{"compound": "Au2In", "space_group": "I4/mmm, no. 139", "method": "rev-vdW-DF2", "cell volume per atom [Å3/atom]": 19.5}
{"compound": "GeMoSi5W2", "space_group": "Fmm2, no. 42", "system": "under biaxial strain of +0.8% in the (001) plane", "method": "PET-OMAD-S (machine-learned potential)", "cell volume per atom [Å3/atom]": 13.8}
{"compound": "As2Ga4PSb", "space_group": "Cm, no. 8", "method": "PET-MAD-S 1.6+D3(BJ) (machine-learned potential)", "cell volume per atom [Å3/atom]": 23.2}
{"compound": "Ti2SiTe6", "space_group": "C2/m", "system": "-1% biaxial strain in the (001) plane", "method": "PBE+D3(BJ)", "cell volume per atom [Å3/atom]": 25.3}
{"compound": "Si9Sn7", "space_group": "R3m, no. 160", "method": "GFN1-xTB (tight binding)", "cell volume per atom [Å3/atom]": 26.5}
{"compound": "O2Zr", "space_group": "P4_2/nmc, no. 137", "system": "external pressure of 6 GPa", "experimental value": "O2Zr (P42/nmc) at ambient pressure: volume 11.16 Å³/atom (diffraction)", "method": "PET-OMAD-S (machine-learned potential)", "cell volume per atom [Å3/atom]": 10.7}
{"compound": "Ge7Si6Sn", "space_group": "R3, no. 146", "system": "under biaxial strain of -0.8% in the (0001) plane", "method": "PBEsol", "cell volume per atom [Å3/atom]": 22.0}
{"compound": "CSi4Sn", "space_group": "P3m1, no. 156", "system": "under biaxial strain of -0.8% in the (0001) plane", "method": "MACE-MPA-0 (machine-learned potential)", "remark": "doubtful: it relaxed to a cell whose proportions differ from the given one's by over 8%", "cell volume per atom [Å3/atom]": 18.3}